Simulation summary

With r2SCAN, we obtain for Gd<sub>3</sub>NiSi<sub>2</sub> in Pnma, #62 a max. atomic moment of 7.16 Bohr magnetons, a net magnetization of 1.93 T, a magnitude of the spin polarization at the Fermi level of 49 % and a lowest energy among non-FM spin configurations, referenced to FM of 25 meV per magnetic atom. When it is measured, the net moment is 3.6 μB/atom (by magnetisation measurements, on an annealed sample). With r2SCAN+rVV10, we obtain for VAl<sub>31</sub>Bi<sub>16</sub>Sb<sub>16</sub> in C2, #5 a max. atomic moment of 2.16 Bohr magnetons, a net magnetization of 0.00 T and a lowest energy among non-FM spin configurations, referenced to FM of -2 meV per magnetic atom. Calculations on ZrMnSi in Pnma, #62 with r2SCAN yield a max. atomic moment of 3.23 Bohr magnetons, a net magnetization of 0.00 T, a magnitude of the spin polarization at the Fermi level of 0.00 % and a lowest energy among non-FM spin configurations, referenced to FM of -71 meV per magnetic atom. Calculations on Sc<sub>6</sub>Fe<sub>2</sub>In in Immm, #71 with r2SCAN yield a max. atomic moment of 2.23 Bohr magnetons, a net magnetization of 0.08 T, a magnitude of the spin polarization at the Fermi level of 5 % and a lowest energy among non-FM spin configurations, referenced to FM of 12 meV per magnetic atom. With r2SCAN, we obtain for Li<sub>5</sub>Cu<sub>2</sub>Ni<sub>3</sub>O<sub>10</sub> in P-1, #2 a max. atomic moment of 0.99 Bohr magnetons and a lowest energy among non-FM spin configurations, referenced to FM of -4 meV per magnetic atom. With r2SCAN+rVV10, we obtain for Mg<sub>4</sub>Hg<sub>11</sub>MoSe<sub>16</sub> in Fmm2, #42 a max. atomic moment of 2.41 Bohr magnetons, a net magnetization of 0.00 T, a magnitude of the spin polarization at the Fermi level of 0.00 % and a lowest energy among non-FM spin configurations, referenced to FM of -6 meV per magnetic atom. Calculations on Gd<sub>3</sub>Cu<sub>3</sub>Sb<sub>4</sub> in I-43d, #220 with r2SCAN (remark: the magnetic order is undecided) yield a max. atomic moment of 7.06 Bohr magnetons, a net magnetization of 0.37 T and a lowest energy among non-FM spin configurations, referenced to FM of -8 meV per magnetic atom. With r2SCAN, we obtain for Cu16Fe8Si7AsSe32 in C2 a max. atomic moment of 3.30 Bohr magnetons, a net magnetization of 0.00 T and a lowest energy among non-FM spin configurations, referenced to FM of -21 meV per magnetic atom.